Calculated properties

When Al1 Ca1 Pt2 Si1 (P4/nmm) is calculated with PET-MAD-S 1.6 (machine-learned potential), the volume is 18.0 Å³/atom. We ran rev-vdW-DF2 on S7 Sn3 Te1 Zr1 (P3m1) and found that its volume is 24.0 Å³/atom. When Cu2 Mn1 Pt1 (P4/mmm) (pressure: 10 GPa) is calculated with r2SCAN (remark: doubtful: differences from other cells or methods may come from unequal k-meshes, smearings or other settings), the orbital moment of the most magnetic element is 0.012 μB. When SeF6 (Im-3m) (at 6 GPa) is calculated with evGW0@r2SCAN, the calculated band gap is 10.63 eV. When Cd2 Mg3 Te6 Zn1 (P-4m2) is calculated with HSE06, the lattice constant a is 4.550 Å, the lattice constant c is 19.36 Å, the density is 4.677 g/cm³, the mean distance to the nearest neighbour is 2.774 Å, the shortest distance from Zn to its first shell of neighbours is 2.703 Å and the longest distance from Zn to its first shell of neighbours is 2.703 Å. We ran r2SCAN on Nb5 Ni1 Pt1 Ti1 (Pmm2) (under biaxial strain of -1.5% in the (100) plane) and found that its volume is 16.2 Å³/atom. When As3 Mo1 Nb1 (C2/m) is calculated with HSE06 (remark: doubtful: it includes the strain energy of another functional's geometry), the formation energy is -0.41 eV/atom. When Co4 In3 Mn1 (R-3m) (under biaxial strain of +1.5% in the (0001) plane) is calculated with PBEsol, the density of states within about 0.2 eV of the Fermi level is 0.752 states/eV per atom, the spin polarisation near the Fermi level is 12.81 %, the largest spin moment on one atom is 3.236 μB, the energy relative to the unstrained cell is 6.045 meV/atom and the mean in-plane stress, positive in tension is 4.642 GPa. When Cu2ZnSiSe2Te2 (C2) is calculated with HSE06, the volume is 24.1 Å³/atom. When Ca1 O4 P2 (I4/mmm) is calculated with SCAN, the formation energy is -1.78 eV/atom. When TiNb3Co2Si4 (C2) is calculated with r2SCAN, the calculated band gap is 0.00 eV. We ran HSE06 on M-Nb2O5 (-1% strain applied along the [110] axis) and found that its volume is 14.0 Å³/atom. Measurements on unstrained Nb2O5 (I4/mmm) find a volume of 14.29 Å³/atom (diffraction).